Cu3TaSe2S2 in Cmm2 by HSE06 -> theoretical E_g^dir 3.14 eV
(0001)-oriented C2H2B3N3 surface in R3m by r²SCAN+rVV10 -> γ_surf 0.17 J/m²
(1 1 0)-oriented Cs2Cu2GeSe4 surface in Ibam by r²SCAN -> E_vac − E_VBM 3.77 eV
Tl4Si2Te5Se in P-1 by Boltzmann equation in r²SCAN+rVV10 -> off-diagonal share of the lattice thermal conductivity at 300 K from r2SCAN Boltzmann transport 42.00 %, r2SCAN Boltzmann-transport lattice thermal conductivity anisotropy (highest/lowest direction) at 300 K 1.32, κ_lat along the lowest-conductivity axis (T = 300 K, BTE, r²SCAN) 0.22 W/m·K, r2SCAN Boltzmann-equation mean phonon linewidth relative to frequency at 300 K 5.80 %, average κ_L at 300 K (BTE, r2SCAN) 0.26 W/m·K
CaCu2Ga in Pna21, (310) surface by r²SCAN -> WF 3.61 eV
AgB3Os2 in P-3m1 by r²SCAN+rVV10 -> theoretical density 13.37 g/cm3, E_compound − E_competing phases 107 meV/atom, cohesive energy per atom 6.66 eV per atom, total DOS at the Fermi energy 0.26 per eV per atom
RbNbS2 in P63/mmc by r²SCAN+rVV10 -> cell volume per atom 20.9 A^3/atom
Mo2ReC2N in P63/mmc by a learned potential, on a structure that the potential relaxed and DFT didn't -> MLIP-relaxed volume (no DFT relaxation) 9.98 A^3/atom, MLIP formation energy (MLIP-relaxed structure, no DFT relaxation) -0.110 eV per atom, ΔE_MLIP vs. competing phases (MLIP-relaxed, not DFT-relaxed) 131 meV/atom
Ir4Li3Mo2Os2Ta in P-3m1 by r²SCAN+rVV10 -> elastic shear modulus 117 GPa, E 305 GPa
B16Dy3Mn4Na in Pm by r²SCAN -> ΔE_f -0.53 eV per atom
(1 2 0)-oriented K3Si2Te8TlZn2 surface in P222 by r²SCAN (remark: perhaps lowered by a distortion) -> γ_surf 0.29 J/m²
Ga2InN3 in Cmc2_1 by r²SCAN+rVV10 -> theoretical band gap E_g 1.39 eV
Al3Cu9Sn in P-43m by r²SCAN -> theoretical density 7.59 g/cm3, E_compound − E_competing phases 55 meV/atom, cohesive energy per atom 3.90 eV per atom, total DOS at the Fermi energy 0.18 per eV per atom
AuBi2Cs2Y in Ibam by r²SCAN -> theoretical band gap E_g 1.28 eV
Cs3SrSiS4I in P21/c by r²SCAN -> theoretical density 3.57 g/cm3, cohesive energy per atom 3.79 eV per atom
Cs4Zn2PbSn in Pmmn by HSE06 -> ΔE_f -0.17 eV per atom
Cu7Na14O28Sn2Ti5 in P2/m by HSE06, on the structure from r²SCAN+U -> high-frequency dielectric constant ε_∞ 3.85
Cu2GeO8Ti2 in C2/m by r²SCAN+U -> theoretical density 5.01 g/cm3, E_compound − E_competing phases 78 meV/atom
C14H3F4 in P-6, compare: mixture by PBEsol -> GGA-PBEsol atomic volume 10.04 A^3/atom, PBEsol formation enthalpy ΔH_f at 0 K -0.536 eV per atom
(1 0 2)-oriented BNi4Si surface in P4/nbm, nonmagnetic calculation by r²SCAN -> WF 4.86 eV
(0 0 1)-oriented AlMo4Tc3W6 surface in P4/mmm by PBEsol -> γ_surf 2.68 J/m²
O4Sn2Ti in P4_2/mbc by HSE06 -> theoretical band gap E_g 2.05 eV; vs experiment: band gap 1.5 eV (powder, surface photovoltage spectroscopy)
B3GeK in R-3m, temperature: 300 by Boltzmann equation in r²SCAN -> average κ_L at 300 K (BTE, r2SCAN) 26.72 W/m·K, smallest principal value of the lattice thermal conductivity tensor at 300 K calculated with the r²SCAN functional 15.4 W/m·K, r2SCAN Boltzmann-transport lattice thermal conductivity anisotropy (highest/lowest direction) at 300 K 2.10, r2SCAN Boltzmann-equation mean phonon linewidth relative to frequency at 300 K 0.48 %, off-diagonal share of the lattice thermal conductivity at 300 K from r2SCAN Boltzmann transport 0.62 %
Al2MgP4Si in Pmc2_1 by r²SCAN -> magnetization M 0.00 Bohr magnetons per atom